crystal, symmetry, system, theory, remark, result, expt.
SnAs, R3m, "2D sheet, 3 layers", DFT (LDA), doubtful: the gap is so narrow that the bands may be crossed or inverted, theoretical smallest direct gap 0.362 eV, -
Sn2ZnO3, Pmn21, "sheet, 2 layers", HSE12, -, theoretical smallest direct gap 2.915 eV, -
AgBi2Se3Cl, P21/m, "(010) surface, 4.1 Å film", HISS, -, theoretical smallest direct gap 2.512 eV, -
MgTaN2, I41/amd, "(101) surface, 3.8 Å film", HSEsol+SOC, -, theoretical smallest direct gap 0.827 eV, -
ordered Hf0.75Ti0.25S2, R-3m, "2D sheet, 1 layer", r2SCAN+SOC, -, theoretical smallest direct gap 0.948 eV, -
MgZn3O4, I4/mmm, "(100) surface, 10.6 Å film", HISS, -, theoretical smallest direct gap 4.210 eV, "Mg0.25Zn0.75O (alloy, wurtzite, P63mc): band gap = 3.8 eV (film, 300 K, optical absorption)"
SrH4N2, I41/amd, "(001) surface, 8.2 Å film", DFT (r2SCAN), -, theoretical smallest direct gap 2.676 eV, -
Cs2AuH5, I4mm, -, hybrid DFT (HSE06), -, theoretical smallest direct gap 2.327 eV, -
RhTeCl, C2/m, "sheet, 3 layers", HSEsol, -, theoretical smallest direct gap 1.786 eV; hole mass (harmonic mean over directions) 1.977 m_e, "bulk RhTeCl (C2/m): band gap = 0.7 eV (295 K, transmission EELS excitation onset)"
K2CdSiTe4, I-42m, "(100) surface, 12.7 Å film", revTPSS, -, theoretical smallest direct gap 1.605 eV, -
Ga5P4As, I-4m2, -, DFT-PBEsol, -, theoretical smallest direct gap 1.345 eV, "GaP0.8As0.2 (alloy, F-43m): smallest direct gap = 2.44 eV (polycrystal, 1e+17 carriers per cm³, 300 K, electroreflectance)"
BiF2Cl, -, "(001)-oriented film, about 14 Å thick (on the ordered crystal's own axes), with Br for the outermost F", hybrid DFT (HSE06), -, theoretical smallest direct gap 4.121 eV, -
CdSnWO6, P42nm, -, DFT (r2SCAN), -, theoretical smallest direct gap 2.533 eV, -
InSbGeTe4, R3m, -, HSE03, -, theoretical smallest direct gap 0.895 eV, -
Hf2Ti2SnS10, C2/m, "2D sheet, 2 layers", SOGGA, -, theoretical smallest direct gap 0.755 eV, -
K2Sn3Te5, C2/m, -, HISS, -, theoretical smallest direct gap 0.708 eV, -
RbCl2, I4/mmm, "(100) surface, 9.0 Å film", hybrid DFT (HSE06), -, theoretical smallest direct gap 3.559 eV, -
Sr2CN2F2, P-3m1, "(11-20) surface, 10.0 Å film", DFT (r2SCAN), -, theoretical smallest direct gap 3.280 eV, -
NaBeP, P-6m2, "(11-20) surface, 9.1 Å film", DFT (r2SCAN), -, theoretical smallest direct gap 1.552 eV, -
Rb2LiAlH6, Fm-3m, -, HISS, -, theoretical smallest direct gap 4.311 eV, -
BeH2, I-42d, "(110) surface, 5.6 Å film", DFT (LDA), -, theoretical smallest direct gap 5.003 eV, -
LiSn3BiTe5, -, "(11-20)-oriented film, about 9 Å thick (on the ordered crystal's own axes), with Pb for the outermost Sn", HSE03, -, theoretical smallest direct gap 0.812 eV, -
Sr2CdO3, P-3m1, "(10-10) surface, 15.4 Å film", DFT (LDA), "doubtful: the cells may differ in a second way, such as a distortion that only some of them made, so their differences needn't come from the stated change", theoretical smallest direct gap 1.359 eV, -
CuBiSF2, Cmcm, -, DFT-PBEsol, -, theoretical smallest direct gap 1.797 eV, -
In2AlNP2, Imm2, "(010) surface, 9.8 Å film", hybrid DFT (HSE06), -, theoretical smallest direct gap 0.799 eV, -
KNa2VO4, -, "(100)-oriented film, about 14 Å thick (on the ordered crystal's own axes), with S for the outermost O", hybrid DFT (HSE06), -, theoretical smallest direct gap 3.190 eV, -
BeCu2I4, I-42m, "(101) surface, 10.5 Å film", hybrid DFT (HSE06), -, theoretical smallest direct gap 3.973 eV, -
MgY2F8, C2/m, -, hybrid DFT (HSE06), -, theoretical smallest direct gap 9.591 eV, -
Mg6Bi2N, Fm-3m, "(111) surface, 10.4 Å film", hybrid DFT (HSE06), -, theoretical smallest direct gap 0.658 eV, -
MgCd2Zn3S6, P31m, -, DFT-PBEsol, -, theoretical smallest direct gap 1.743 eV, -
lautite (CuAsS), Pnma, "(110) surface, 5.3 Å film", hybrid DFT (HSE06), -, theoretical smallest direct gap 1.095 eV, -
ordered Cs1.5Rb1.5Bi, P3m1, "(11-20) surface, 16.1 Å film", hybrid DFT (HSE06), doubtful, theoretical smallest direct gap 0.272 eV, -